Compound  Symmetry  System  Method  Remark  Result  measured
α-CsPbI3  Pm-3m  -  vdW-DF-C09  -  calculated direct band gap 1.212 eV  -
ordered AlAs0.75Sb0.25  Amm2  -  HSEsol  -  calculated direct band gap 1.443 eV  -
intermetallic TiAg  Pm-3m  -  PW91  -  DOS within ~0.2 eV of EF 0.880 states/eV per atom; Fermi velocity averaged over the Fermi surface 2.974 10⁵ m/s; degree of spin polarisation around EF 11.68 %; maximum local spin moment 0.974 Bohr magnetons  -
calcium titanium oxide (CaTi2O5)  Pmmn  -  PBE+rVV10L  doubtful  mh* (harmonic average over directions) 1.878 m₀  -
barium bismuth tantalum oxide (Ba2BiTaO6)  C2/m  -  HSE06@PBE  -  calculated electronic band gap 3.60 eV  Ba2BiTaO6 (R-3): band gap 3.2 eV (film, 40 nm, optical absorption)
CuAu-type MgIn  -  (110) in-plane biaxial strain of -2%  revTPSS  -  mean atomic volume 21.9 Å^3/atom  unstrained MgIn (P4/mmm): volume 23.03 Å³/atom (diffraction)
Al2 Ge1 O7 Si1  Cm  -  MACE-MPA-0 (machine-learned potential)  -  bulk modulus K 161 GPa  -
Cl1 I2 Na3  P-3m1  (0001) in-plane biaxial strain of +1.5%  PBE  -  energy relative to the unstrained structure 0.878 meV per atom; mean biaxial stress (tension positive) 0.443 GPa  -
Ta4MnS8  P63/mmc  +1.5% shear strain between [1-100] and [11-20]  PBEsol  not the ground state  net magnetization 0.26 μB per atom  -
C1 Cr4 Mo4 N7  P3m1  -  PET-MAD-S 1.6 (machine-learned potential)  -  mean atomic volume 9.1 Å^3/atom  -
O2 Pb1 Se1 Zr1  P4/mmm  -  optB88-vdW  -  electron effective mass 0.13 m₀  -
Al3V3N8  Pm  +1% biaxial strain in the (100) plane  PBEsol  -  calculated electronic band gap 0.44 eV  -
ordered W0.5Mo0.5SSe  P3m1  +2% uniaxial strain parallel to [11-20]  PET-OMAD-S+D3(BJ) (machine-learned potential)  -  mean atomic volume 17.7 Å^3/atom  -
C1 Hf4 N2  Cmme  at a pressure of 2.5 GPa  r²SCAN  -  a 6.401 Å; lattice parameter b 9.110 Å; c lattice constant 6.399 Å; density 13.42 g/cm^3; average nearest-neighbor distance ⟨dNN⟩ 2.228 Å; shortest Hf–X distance (X in the first shell) 2.181 Å  -
BaTiO3  Amm2  -  HSEsol  -  calculated direct band gap 3.886 eV  BaTiO3 (tetragonal, P4mm): smallest direct gap 3.05 eV (single crystal, 298 K, from k^2 extrapolation, optical absorption edge)
intermetallic IrCu3  Fm-3m  -  r²SCAN  -  lowest Γ-point phonon frequency excluding acoustic modes (imaginary reported as negative) 146.2 1/cm  -
HfVAsP  Imm2  -  PET-OMat-S (machine-learned potential)  -  heat of formation -0.72 eV/atom  -
titanium orthosilicate (TiSiO4)  F-43m  (001) in-plane biaxial strain of -1.5%  PBE  -  density 1.865 g/cm^3; average nearest-neighbor distance ⟨dNN⟩ 1.658 Å; shortest Ti–X distance (X in the first shell) 1.805 Å; longest center-to-vertex distance in the Ti coordination polyhedron 1.805 Å; strain along the (001) plane normal 2.213 %  -
Y2InN3  P-3m1  at 5 GPa  PBEsol  -  a 3.388 Å; c lattice constant 8.036 Å; density 6.958 g/cm^3; average nearest-neighbor distance ⟨dNN⟩ 2.362 Å; shortest In–X distance (X in the first shell) 2.352 Å; longest center-to-vertex distance in the In coordination polyhedron 2.352 Å  -
zinc blende Si0.5Ge0.5  -  (001) in-plane biaxial strain of +0.5%  LDA  -  mean atomic volume 20.9 Å^3/atom  -
CoNiO4  -  sheet  r²SCAN  -  electron affinity 7.91 eV  -
Ga2S2Te  I41md  -3.6% biaxial strain in the (001) plane, other dimensions held  PBEsol  doubtful  energy relative to the unstrained structure 16.76 meV per atom  -
cobalt nickel silicide (Co3NiSi8)  R-3m  under uniaxial strain of +1% in the [11-20] direction, other dimensions fixed  LDA  -  DOS within ~0.4 eV of EF 0.288 states/eV per atom  -
PbF2  Fm-3m  +4.5% shear strain between [110] and [001]  PBE  without LO-TO splitting  maximum zone-center phonon frequency (no LO-TO splitting) 241 1/cm  unstrained PbF2 (Fm-3m): highest zone-centre phonon 257 cm⁻¹ (300 K, Raman scattering)
kesterite Cu2HgSnSe4  -  -  SevenNet-l3i5 (machine-learned potential)  -  mean atomic volume 25.5 Å^3/atom  Cu2HgSnSe4 (I-42m): volume 24.25 Å³/atom (diffraction)
wurtzite aluminum nitride  -  under biaxial strain of +3.6% in the (0001) plane, other dimensions fixed  PBEsol  -  energy relative to the unstrained structure 40.19 meV per atom; mean biaxial stress (tension positive) 15.85 GPa  -
sodium calcium indium phosphide (NaCaIn3P4)  P-43m  -  GW (G0W0 from PBE)  -  calculated electronic band gap 0.81 eV  -
delta-MgB2H8  -  (100) in-plane biaxial strain of -0.5%  PBEsol  doubtful  mh* (harmonic average over directions) 2.149 m₀  -
cadmium indium gallium oxide (CdInGaO4)  R3m  lattice parameters set to CdInAlO4 values  PBEsol  -  calculated direct band gap 0.753 eV  -
Ru  I4/mmm  -  LDA (VWN)  -  DOS within ~0.4 eV of EF 1.990 states/eV per atom  -
ordered W0.5Mo0.5Se2  P-6m2  -0.75% uniaxial strain parallel to [0001]  PBE+D3(BJ)  -  a 3.281 Å; c lattice constant 12.66 Å; density 8.379 g/cm^3; average nearest-neighbor distance ⟨dNN⟩ 2.531 Å; shortest Mo–X distance (X in the first shell) 2.527 Å; longest center-to-vertex distance in the Mo coordination polyhedron 2.527 Å  -
CsCl-type ruthenium monosilicide  -  -3% uniaxial strain parallel to [001]  r²SCAN  -  calculated electronic band gap 0.00 eV  unstrained RuSi (P213): band gap 0.31 eV (activated resistivity)